First-principles data

We ran r2SCAN on a (110)-oriented surface of Mo3GeSi5 (space group Imm2, #44) (12.2 Å thick film) and found that its density of states within about 0.2 eV of the Fermi level is 0.269 states/eV per atom.
In the lab, LiNbO3 (R3c) shows a band gap of 4.09 eV (UV absorption edge). We ran r2SCAN on lithium metaniobate (space group Pm, #6) and found that its calculated widest gap near the Fermi level is 2.378 eV and its calculated gap between filled and empty levels is 2.378 eV.